Calculated properties

| Formula | Space group | System | Method | Remark | Result | experiment |
|---|---|---|---|---|---|---|
| GaAl2Sb3 | P3m1, #156 | Sn substitutional on Sb (next to 1 Al and 3 Ga), 1 in 12 | revTPSS | doubtful: it includes the strain energy of another functional's geometry | substitution energy E_sub 0.77 eV | - |
| α-Si3N4 | P31c | O substituting for N (site 4 of 4), 1 in 16 | SevenNet-0 (machine-learned potential) | - | substitution energy E_sub -1.52 eV | - |
| ScAl3N4 | Pm-3m, #221 | - | PET-MAD-S 1.6 (machine-learned potential) | - | mean atomic volume 9.1 Å³/atom | - |
| KO3Cl phase II(11-20) slab | R3m, #160 | 11.4 Å film | r²SCAN | - | ⟨d_NN⟩ 1.751 Å; film thickness (nucleus to nucleus) 10.37 Å; closest atom–atom distance 1.489 Å | - |
| Y2Sc3N5 | Immm | (010) surface, 9.3 Å film | GGA-PBEsol | doubtful: the gap is so narrow that the bands may be crossed or inverted | theoretical E_gap 0.07 eV | - |
| GaAlP2 | P-4m2, #115 | neutral P vacancy defect, 32-atom cell, from the pure elements | GGA-PBEsol | doubtful: it includes the strain energy of another functional's geometry | E_f 3.89 eV | - |
| CaCH2O3Cl | C2/m, #12 | Sc substitutional on Ca, 1 in 4 | vdW-DF-cx | - | net magnetic moment of the simulation cell (spin only) 1 Bohr magnetons; maximum local spin moment 0.209 Bohr magnetons | - |
| HfZr3CN3 | Pmmm, #47 | Ti substitutional on Hf, 1 in 4 | GGA-PBE | doubtful: it includes the strain energy of another functional's geometry | substitution energy E_sub 0.42 eV | - |
| CdCl2 | R-3m | sheet, 3 layers | GGA-PBE | - | VBM depth below vacuum 7.96 eV | - |
| TaNbN(11-20) slab | P3m1, #156 | 4.6 Å film | GGA-PBEsol | - | density of states within about 0.2 eV of the Fermi energy 0.754 states/eV per atom | - |
| Li3AgCl4 | R-3m | - | PET-OMat-S (machine-learned potential) | - | mean atomic volume 18.4 Å³/atom | - |
| AlIn3PAs3 | Pm, #6 | - | MACE-MPA-0 (machine-learned potential) | - | highest phonon frequency at q = 0 for the cell used in the calculation 382.9 cm^-1; excess enthalpy over a mechanical mixture of Pm In4PAs3 and Pm Al4PAs3 14.29 meV/atom | - |
| Zr3ScN4 | Pm-3m, #221 | - | MACE-MPA-0 (machine-learned potential) | - | excess enthalpy over a mechanical mixture of Fm-3m ScN and Fm-3m ZrN -26.84 meV/atom | - |
| Hf3Sb(0001) slab | P6_3/mmc, #194 | 10.3 Å film | PET-OMAD-S (machine-learned potential) | - | surface energy σ 1.39 J m⁻² | - |
| Li3Mo2AlO6(100) slab | C2/m, #12 | 9.0 Å film | PET-OMat-S (machine-learned potential) | - | surface energy σ 1.42 J m⁻² | - |
| KBi2 | I4_1/amd, #141 | Zr substitutional on K, under +3.6% of biaxial strain in the (001) plane, 1 in 8 | GGA-PBEsol | - | doped-site bond distance d_avg, averaged over the 16 nearest neighbours 3.935 Å; volumetric strain based on volume per atom -3.853 % | - |
| MoSSe | P-3m1, #164 | neutral Mo interstitial, 24-atom cell | r²SCAN+D3(BJ) | - | theoretical electronic gap between occupied and empty levels 0.000 eV | - |
| B20 cobalt monosilicide | P2_13, #198 | Ni substitutional on Co, 1 in 16 | GGA-PBEsol | doubtful: it includes the strain energy of another functional's geometry | substitution energy E_sub 0.18 eV | - |
| NbW2S4Se2 | Cm, #8 | - | rev-vdW-DF2 | doubtful: it includes the strain energy of another functional's geometry | ΔE_f -0.92 eV per atom | - |
| Cd2Zn2SeS3 | Fmm2 | - | GGA-PBEsol | doubtful: it includes the strain energy of another functional's geometry | excess enthalpy over a mechanical mixture of P-4m2 CdZnS2 and P-4m2 CdZnSe2 3.881 meV/atom | - |
| K2NiF4-type Rb2MgF4 | - | Na substitutional on Mg, 1 in 5 | GGA-PBE | - | theoretical largest E_g near the Fermi energy 6.507 eV; theoretical electronic gap between occupied and empty levels 0.000 eV | - |
| marcasite-type copper diselenide(010) slab | - | 9.3 Å film | GGA-PBE | - | surface energy σ 0.13 J m⁻² | - |
| ZrVS4 | P2/m, #10 | - | PBE+D3(BJ) | - | magnetic moment 0.16 μB/atom | - |
| potarite (PdHg) | - | (110) surface, 8.5 Å film | GGA-PBE | doubtful: it includes the strain energy of another functional's geometry | surface energy σ 0.64 J m⁻² | - |
| HfVO4 | P2_1, #4 | - | vdW-DF-cx | - | maximum local spin moment 0.989 Bohr magnetons | - |
| ZrTiSi2(100) slab | Pmn2_1, #31 | 5.6 Å film | GGA-PBE | - | surface energy σ 1.82 J m⁻² | - |
| hcp lutecium(0001) slab | - | 10.9 Å film | r²SCAN | - | density of states within about 0.2 eV of the Fermi energy 2.298 states/eV per atom | - |
| In2Ga6As6BiP | Imm2, #44 | - | PET-MAD-S 1.6 (machine-learned potential) | - | ΔE_f -0.34 eV per atom | - |
| Na4GeO3 | Cc, #9 | - | SevenNet-0 (machine-learned potential) | - | VRH shear modulus G 18.55 GPa; aggregate Young's modulus Y (VRH) 46.78 GPa; highest phonon frequency at q = 0 for the cell used in the calculation 601.7 cm^-1; ν (Hill average) 0.261; v_L (polycrystal) 4.504 km s⁻¹; polycrystalline shear wave velocity 2.562 km s⁻¹ | - |
| α-PbO2-type tin(IV) oxide(100) slab | - | 7.2 Å film | GGA-PBE | - | E_vac − E_CBM 6.69 eV | SnO2 (P42/mnm): electron affinity = 4.8 eV |
| Mg2Cd2Zn2SO5 | Cm, #8 | - | GGA-PBE | - | theoretical E_gap 0.20 eV | - |
| tantalum disilicide(001) slab | I4/mmm, #139 | 16.3 Å film | RPBE | - | E_vac − E_F 4.09 eV | TaSi2 (P6422): work function = 4.75 eV |